| Compound | Space group | Method | Result | experimental value |
|---|---|---|---|---|
| scandium sesquitelluride | Fddd, no. 70 | DFT-r2SCAN | volume per atom 30.4 Å3/atom | volume 29.41 Å³/atom (298 K, diffraction) |
| TaNb2Bi3 | Cmme | DFT-PBE | ρ 10.80 g/cm3; formation energy with respect to competing phases 40 meV/atom; atomisation energy per atom 4.91 eV atom⁻¹; total DOS at the Fermi energy 0.77 per eV per atom | - |